Computed values

MACE-MPA-0 (machine-learned potential) gives Na3As-type trirubidium arsenide (-1% (0001) biaxial strain) a mean atomic volume of 43.1 Å³ per atom.
rev-vdW-DF2 gives tetragonal Sb4PI (space group P4mm) (remark: doubtful) a c lattice constant of 12.05 Å and a mean nearest-neighbour distance of 2.815 Å.
PBE predicts that rhombohedral hafnium titanium niobium nitride HfTi2Nb2N5 (space group R3m) (uniaxial [0001] strain of -2%) (remark: doubtful) has a density of states N(E) averaged over approximately E_F ± 0.2 eV of 0.400 states/eV per atom.
PBE gives hexagonal ordered CrP0.5As0.5 (space group P-6m2) a heat of formation of -0.28 eV atom⁻¹.
PET-OMat-S (machine-learned potential) gives monoclinic ordered Sn0.5Si0.5O2 (space group P21) a mean atomic volume of 15.5 Å³ per atom.
PBE predicts that orthorhombic WGeO4 (space group Pnna) (-0.5% (010) biaxial strain) has a strain-induced change in total energy of 0.488 meV per atom and an avg. in-plane stress (+ = tension) of -0.811 GPa.
rev-vdW-DF2 predicts that NbPCl (space group P-6m2) has a calculated E_g of 0.00 eV.
PBEsol gives tetragonal niobium(IV) selenide (space group I41/a) a heat of formation of -0.66 eV atom⁻¹.
Experiment gives CaTiO3 (orthorhombic perovskite, Pnma) a smallest direct gap of 3.5 eV (Gamma-Gamma, approximate). HSE06 predicts that cubic perovskite calcium titanium trioxide has a calculated minimum direct band gap of 3.781 eV.
When FeSi (phase not stated) is measured, the saturation moment per atom is 0.1 μB (5 K, disordered alloy, per Fe atom, magnetisation measurements). LAK predicts that hexagonal iron monosilicide (space group P63/mmc) has a magnetization M of 1.10 Bohr magnetons per atom.
PBE gives orthorhombic yttrium scandium indium nitride YScInN3 (space group Imm2) a mean atomic volume of 13.2 Å³ per atom.
SevenNet-l3i5 (machine-learned potential) predicts that TaAlN2 (space group P-3m1) (remark: without LO-TO splitting) has a highest Γ-point phonon frequency of 752 cm-1.
r2SCAN predicts that H2CoO2 (space group P-3m1) (-0.5% biaxial strain in the (0001) plane) (remark: doubtful: the average over energy may be far from the value at the Fermi level itself, and can even change the other way) has a density of states N(E) averaged over approximately E_F ± 0.2 eV of 1.007 states/eV per atom.
MS2 gives a free-standing 2D crystal of ZrSSe (using the SnSSe cell parameters) (remark: doubtful) an E_vac − E_CBM of 5.16 eV.
In experiments on unstrained TaN (P-62m), the volume is 11.34 Å³/atom (diffraction). MACE-MPA-0 (machine-learned potential) gives ε-tantalum(III) nitride (space group P-62m) (uniaxial [0001] strain of -0.8%) a mean atomic volume of 11.1 Å³ per atom.
PBE predicts that monoclinic lead lanthanum tantalum oxide Pb2LaTaO6 (space group C2/m) (using the Ba2LaTaO6 cell parameters) has a mean nearest-neighbour distance of 2.184 Å and a mean distance between the lead site and the 5 closest atoms of 2.642 Å.